According to r2SCAN meta-GGA, PbBiCu4FeS6 (space group Pmc21, No. 26) has a largest atomic moment of 3.25 μB, a magnetisation of 0.00 T and a lead of parallel spins over the best other order of -214 meV per magnetic atom.
At the a study of an altermagnet's splitting in HSE06 (with r²SCAN's k-mesh correction) level, LiNbO3-type lithium osmate (space group R3c, No. 161) shows a mean altermagnetic splitting in HSE06 of 0.080 eV.
At the r2SCAN meta-GGA level, KFe3GeO7 (space group P3) shows a density of 4.17 g/cm³ and a cohesive energy of 5.00 eV/atom.
According to GGA-PBE, CsRaInTe3 (space group Cmcm, No. 63) has a calculated least direct gap of 0.74 eV.
According to rev-vdW-DF2, SCl8 (space group Cm, No. 8) has a density of 2.01 g/cm³ and an energy above competing phases of 27 meV/atom.
At the GGA-PBE level, Cs3Lu2Cl9 (space group P-3m1, No. 164) shows a net moment of 0.00 μB per atom.
At the r2SCAN meta-GGA level, Sr2NiIr3 (space group P63/mmc, No. 194) (remark: the magnetic order is undecided) shows a net moment of 0.11 μB per atom.
According to r2SCAN meta-GGA, Zr5Sn3Ge (space group P63/mcm, No. 193) has an energy given off on taking up F2 of 9.46 eV per molecule and a mass that the first step takes up as F2 of 34.4 %.
According to r²SCAN+rVV10, KMnCrTe2 (space group I-4m2) has a volume of 28.1 Å³ per atom.
At the r2SCAN meta-GGA level, LiCrSe2 (space group Pnnm, No. 58) shows a density of 5.10 g/cm³, an energy above competing phases of 106 meV/atom, a cohesive energy of 3.54 eV/atom and a states at Fermi level of 0.02 per eV per atom.
At the r²SCAN+U level, U5O13 (space group Pbam, No. 55) shows a net moment of 0.00 μB per atom.
At the r²SCAN+U level, CoTcCl6 (space group C2/c) shows a net moment of 0.00 μB per atom.
According to r²SCAN+U, CrVMo2O6 (space group R3) (remark: the magnetic order is undecided) has a largest atomic moment of 2.46 μB, a magnetisation of 0.00 T and a lead of parallel spins over the best other order of -153 meV per magnetic atom.
According to r2SCAN meta-GGA, IrBeGe (space group Pnma) has a bulk modulus of 193 GPa.
At the r2SCAN meta-GGA level, Hf3TaC4 (space group R-3m, No. 166) shows a density of 13.11 g/cm³, a cohesive energy of 8.20 eV/atom and a states at Fermi level of 0.20 per eV per atom.
At the derived from HSE06 under pressure (with r²SCAN+rVV10's cells and pressures) level, K3Na2Se4I (space group P63/mmc, No. 194) shows a size of the slope of the HSE06 band gap with the logarithm of the volume of 0.02 eV.
At the HSE06 hybrid DFT level, InAl2P3 (space group Cmc21, No. 36) shows a net moment of 0.00 μB per atom.
According to r²SCAN+rVV10, copper silver selenide (space group P212121, No. 19) has a shear modulus of 19 GPa and a Young's modulus of 51 GPa.
At the r2SCAN meta-GGA level, ordered Na0.2Li0.8F (space group R-3m, No. 166) shows a volume of 8.7 Å³ per atom.
According to r²SCAN+rVV10, HgVO3 (space group P-1, No. 2) has a density of 7.26 g/cm³, an energy above competing phases of 43 meV/atom and a cohesive energy of 4.71 eV/atom.
According to GGA-PBE, Li2BeCl4 (space group I-4, No. 82) has a density of 1.81 g/cm³, an energy above competing phases of 16 meV/atom and a cohesive energy of 3.50 eV/atom.
At the HSE06 hybrid DFT level, BaAg2SiO4 (space group I-42m) shows an energy of formation of -1.89 eV per atom.
According to GGA-PBE, barium orthotitanate (space group P21/m, No. 11) has a volume of 19.4 Å³ per atom. In experiments on Ba2TiO4 (P21/c), the volume is 17.65 Å³/atom (diffraction).
According to r2SCAN meta-GGA, Li2FeGaO4 (space group Pmn21, No. 31) has a calculated band gap of 2.59 eV.
At the r²SCAN+U level, Ba4FeTaO8 (space group Cmmm, No. 65) shows an energy of formation of -2.99 eV per atom.
According to r²SCAN+rVV10, KLaTe2 (space group R-3m, No. 166) has a bulk modulus of 29 GPa.
According to r²SCAN+U, Ba4FeO5 (space group P-4m2, No. 115) has a volume of 19.1 Å³ per atom.
At the r²SCAN+U, with Eu²⁺ and U = 5 eV level, LiEuMgF5 (space group Amm2) shows a position of the lowest empty 4f level by r2SCAN+U of 14.6 eV and a position of the highest filled 4f level by r2SCAN+U of 3.7 eV.
According to r2SCAN meta-GGA, Ba2CoTaSe6 (space group P-3m1, No. 164) has a density of 6.40 g/cm³, an energy above competing phases of 24 meV/atom and a cohesive energy of 4.53 eV/atom.
At the GGA-PBE level, Y6FeSb2 (space group P-62m, No. 189) shows an energy of formation of -0.58 eV per atom.
At the r²SCAN+U level, BeNiF5 (space group P1, No. 1) shows a density of 3.51 g/cm³ and an energy above competing phases of 30 meV/atom.
According to r2SCAN meta-GGA, BaPd3H6 (space group P6/mmm, No. 191) has a Bader charge of H of -0.27 e.